Calculated properties

PET-MAD-S 1.6 (machine-learned potential) gives SnPt6Ta (No. 123) (remark: without LO-TO splitting) a top zone-centre optical mode of 161 1/cm.
HSE06+D3(BJ) predicts that C6H12Te2 (P-1) has a calculated band gap of 1.53 eV.
GGA-PBEsol predicts that Co2Fe4Ti7 (No. 12) (at a pressure of 3 GPa) has a calculated band gap of 0.00 eV.
HSE gives Pt3Ta (No. 225) (at the lattice parameters of TaCu3) an electronic DOS in a window of about ±0.2 eV centered on the Fermi energy of 0.563 states/eV per atom and a ⟨vF⟩ of 5.573 10⁵ m/s.
r²SCAN predicts that YGa2ScN4 (No. 25) has an atomic volume of 13.8 Å³/atom.
PET-MAD-S 1.6+D3(BJ) (machine-learned potential) gives Pt2Hf2S3Se5 (No. 156) (-2% strain applied along the [1-100] axis) an energy difference ΔE with respect to the unstrained lattice of 3.042 meV atom⁻¹ and a σ_uniaxial (tensile > 0) of -2.212 GPa.
HSEsol predicts that Y2Co5P2 (P4/mmm) has an electronic DOS in a window of about ±0.2 eV centered on the Fermi energy of 0.341 states/eV per atom, a spin polarization ratio near the Fermi energy of -64.64 % and a max. atomic spin moment ms of 1.751 μ_B.
GGA-PBEsol gives Zn3AuSr4 (No. 25) ((001) biaxial strain, ε = -1%) an electronic DOS in a window of about ±0.2 eV centered on the Fermi energy of 0.757 states/eV per atom, an energy difference ΔE with respect to the unstrained lattice of 0.689 meV atom⁻¹ and a mean in-plane stress (negative in compression) of -0.425 GPa.
EAM (force field) gives PtTi (P213) a single-crystal elastic constant C11 of 78.43 GPa, a single-crystal elastic constant C12 of 180.9 GPa and a single-crystal elastic constant C44 of 8.80 GPa.
BEEF-vdW gives potassium hexabromopalladate (No. 148) an atomic volume of 33.3 Å³/atom.
HSEsol predicts that AlCoRuTa (No. 47) has a calculated band gap of 0.00 eV.
r²SCAN gives La3SrTe4 (No. 65) an electronic DOS in a window of about ±0.2 eV centered on the Fermi energy of 0.582 states/eV per atom.
r²SCAN gives Y3As2Bi (No. 164) (ordered P3m1 structure with 33% unlike-atom pairs) (remark: doubtful: a label or description may not fit the structure that was computed) an electronic DOS in a window of about ±0.4 eV centered on the Fermi energy of 0.153 states/eV per atom and a total energy with respect to the P-3m1 configuration with 33% unlike-atom pairs of -0.534 meV atom⁻¹.
r²SCAN gives orthorhombic Cu2BaSe2 ((001) in-plane biaxial strain of +3%, no out-of-plane cell relaxation) a strong optical absorption onset E_onset at 10 μm⁻¹ of 2.063 eV, a spectral reflectance at 589 nm of 30.36 %, a refractive index at 589 nm of 3.373, an imaginary refractive index (589 nm) of 0.499, a refractive index at 193 nm of 2.063 and an imaginary refractive index (193 nm) of 1.998.
CHGNet 0.3.0 (machine-learned potential) gives Pt4SrO8 (No. 166) (remark: without LO-TO splitting) a top zone-centre optical mode of 526 1/cm.
DFT-LDA gives AlFeHf2 (No. 123) a heat of formation of -0.33 eV per atom.
WC predicts that Au3Cr (No. 194) (udud magnetic order) has an electronic DOS in a window of about ±0.4 eV centered on the Fermi energy of 0.570 states/eV per atom, a max. atomic spin moment ms of 3.656 μ_B and an energy relative to the ferromagnetically initialized state of -5.144 meV per Cr atom.
Measurements on Ni0.5Pt0.5 (alloy, Fm-3m) find a saturation moment per atom of 0.22 μB (average moment per atom). HSE predicts that L10 NiPt (P4/mmm) has a total magnetic moment per atom of 0.74 Bohr magnetons per atom.
r²SCAN gives WY6O12 (No. 148) (-1% strain applied along the [0001] axis) an energy difference ΔE with respect to the unstrained lattice of 1.027 meV atom⁻¹ and a σ_uniaxial (tensile > 0) of -2.301 GPa.
r²SCAN predicts that FeHf5 (No. 12) (+0.5% strain applied along the [001] axis) has an electronic DOS in a window of about ±0.2 eV centered on the Fermi energy of 0.969 states/eV per atom.
GGA-PBEsol gives Ni3Ba (No. 166) ((0001) in-plane biaxial strain of +3%, no out-of-plane cell relaxation) an electronic DOS in a window of about ±0.2 eV centered on the Fermi energy of 1.085 states/eV per atom, a ⟨vF⟩ of 2.418 10⁵ m/s, an energy difference ΔE with respect to the unstrained lattice of 25.80 meV atom⁻¹ and a mean in-plane stress (negative in compression) of 6.917 GPa.
In the lab, YVO4 (I41/amd) at ambient pressure shows a band gap of 3.8 eV. HSE gives scheelite-type yttrium vanadate (at a pressure of 1.5 GPa) a calculated band gap of 4.50 eV.
TASK gives KSbBr4 (C2/m) a mh* (harmonic average over directions) of 1.094 m_0.
HSE gives AgPdF4 (No. 12) a calculated band gap of 0.00 eV.